First-principles data

Mg4O5Zn [I4/mmm]; r2SCAN meta-GGA (remark: doubtful: it includes the strain energy of another functional's geometry); formation energy -2.7 eV/atom
GaInN2 [P3m1]; WC; calculated smallest direct gap 0.295 eV; vs experimental value: In0.5Ga0.5N (alloy, wurtzite, P63mc): band gap = 1.75 eV (film, 295 K, optical absorption)
Be3CaO4 [P-62c]; DFT (PBE); volume 10 Å³/atom
Ni3Pd [Fm-3m]; DFT (PBE); net magnetic moment 0.5 μB/atom; vs experimental value: Ni0.75Pd0.25 (alloy, Fm-3m): saturation moment per atom = 0.59 μB
C8Si7Sn [P3m1]; r2SCAN meta-GGA; lattice constant a 3.138 Å; lattice constant c 20.64 Å; density 3.880 g/cm³; mean distance to the nearest neighbour 1.895 Å; shortest distance from C to its first shell of neighbours 1.839 Å; longest distance from C to its first shell of neighbours 2.041 Å
Y2Ru3Ni [R-3m], +3% biaxial strain in the (11-20) plane, other dimensions held; DFT (PBEsol); density of states within about 0.2 eV of the Fermi level 0.814 states/eV per atom; energy relative to the unstrained cell 30.43 meV/atom; mean in-plane stress, positive in tension 9.337 GPa
Ag2CuSn [P3m1], at 10 GPa; DFT (PBEsol); volume 16 Å³/atom
GaIn3Se2Te2 [F222], at 4.5 GPa; r2SCAN meta-GGA; lattice constant a 6.860 Å; lattice constant b 10.95 Å; lattice constant c 11.15 Å; density 6.566 g/cm³; mean distance to the nearest neighbour 2.827 Å; shortest distance from Ga to its first shell of neighbours 3.295 Å
Mo4SeTe7 [Pm], -1.5% biaxial strain in the (001) plane; DFT-LDA (remark: doubtful); hole mass (harmonic mean over directions) 0.801 m_e
AgRu [P-6m2]; DFT (PBE); density 11.01 g/cm³; mean distance to the nearest neighbour 2.743 Å; lattice constant a 2.743 Å; lattice constant c 4.836 Å; mean distance from the Ru site to its 12 nearest neighbours 2.817 Å
AlAs2Br2Nb, isolated sheet, biaxially strained in plane by -0.8%; DFT-LDA (remark: doubtful); ionization energy 5.5 eV
CoNiSi4 [R-3m], -2.4% biaxial strain in the (0001) plane, other dimensions held; DFT (PBEsol); calculated band gap 0.0 eV